Simulation summary

Within r2SCAN+U+rVV10, Cu3H2O12Si4 (#15) is found to have a theoretical E_g (direct) of 2.32 eV. Cu9MnRbS13Sb4Zn (#5) was studied in HSE06, where its theoretical E_g (direct) equals 2.13 eV and its mass per unit volume equals 4.59 g/cm3. IrOsSbTeSeS (P21) was studied in HSE06, where its theoretical E_g (direct) equals 1.54 eV and its theoretical E_g (with SOC) equals 0.88 eV. Within HSE06, hafnium pyrovanadate (#166) is found to have a theoretical E_g (direct) of 4.04 eV. Within HSEsol, LiO5Sr2Ta (#74) is found to have a theoretical E_g (direct) of 2.36 eV, a mass per unit volume of 6.21 g/cm3 and an E_compound − E_competing phases of 91 meV/atom. Within HSE06, Ag2Hg2InO12V3 (#9) is found to have a theoretical E_g (direct) of 3.06 eV. Within HSE06, wolframite-type scandium niobate (#13) is found to have a theoretical E_g (direct) of 5.17 eV. In experiments on it, the optical gap is 4.8 eV (from a fit with excitons, not a Tauc plot, at room temperature, by diffuse reflectance, on a powder). LiAgF4 (Cmc21) was studied in HSE06, where its theoretical E_g (direct) equals 3.44 eV and its theoretical E_g (with SOC) equals 3.37 eV. Rb2Pt2CuAg (Pmmn) was studied in HSE06, where its theoretical E_g (direct) equals 0.22 eV and its theoretical E_g (with SOC) equals 0.00 eV. Within r2SCAN, NdGeSbO6 (P312) (remark: 4f levels left out) is found to have a theoretical E_g (direct) of 4.66 eV. Within HSE06, Ac3BO6 (#36) is found to have a theoretical E_g (direct) of 3.84 eV and a theoretical E_g (with SOC) of 3.84 eV. Na2Ge2O3 (I213) was studied in r2SCAN, where its theoretical E_g (direct) equals 1.51 eV. Within r2SCAN+U, In3Mn3O12SbSn (#146) is found to have a theoretical E_g (direct) of 0.85 eV and a theoretical E_g (with SOC) of 0.86 eV. AlGaO3 (#33) was studied in HSE06, where its theoretical E_g (direct) equals 5.37 eV, its mass per unit volume equals 5.06 g/cm3 and its E_compound − E_competing phases equals 12 meV/atom. As measured, AlGaO3 (alloy, R-3c) has a band gap of 6.45 eV (film, XPS energy-loss onset). NaLa2AuO6 (P21/c) was studied in HSEsol, where its theoretical E_g (direct) equals 3.72 eV, its theoretical E_g (with SOC) equals 3.68 eV, its mass per unit volume equals 7.49 g/cm3 and its E_compound − E_competing phases equals 52 meV/atom. Within HSE06, cubic perovskite strontium metasilicate is found to have a theoretical E_g (direct) of 5.41 eV. BaZnSbF (P4/nmm) was studied in HSE06, where its theoretical E_g (direct) equals 0.11 eV and its theoretical E_g (with SOC) equals 0.00 eV. Ca2O6SrW (#146) was studied in HSE06, where its theoretical E_g (direct) equals 5.02 eV, its mass per unit volume equals 5.41 g/cm3 and its E_compound − E_competing phases equals 29 meV/atom. Within HSEsol, H4Mg2O10Pt2Sn (#148) is found to have a theoretical E_g (direct) of 4.03 eV, a mass per unit volume of 4.58 g/cm3 and an E_compound − E_competing phases of 103 meV/atom. NaO6SiSrTa (#216) was studied in HSE06, where its theoretical E_g (direct) equals 4.92 eV, its theoretical E_g (with SOC) equals 4.81 eV, its mass per unit volume equals 6.45 g/cm3 and its E_compound − E_competing phases equals 118 meV/atom. Within HSE06, GaLa3MnSe7 (#173) is found to have a theoretical E_g (direct) of 2.83 eV and a theoretical E_g (with SOC) of 2.60 eV. Al8O48OsW11 (#1) was studied in r2SCAN0, where its theoretical E_g (direct) equals 3.67 eV, its theoretical E_g (with SOC) equals 3.65 eV, its mass per unit volume equals 5.18 g/cm3 and its E_compound − E_competing phases equals 36 meV/atom. Within HSE06, ordered Ga0.5Al1.5O3 (#12) is found to have a theoretical E_g (direct) of 5.81 eV. Experiment gives Ga0.5Al1.5O3 (alloy, R-3c) a band gap of 7.88 eV (film, XPS energy-loss onset). pyrochlore yttrium dititanate was studied in r2SCAN, where its theoretical E_g (direct) equals 3.30 eV.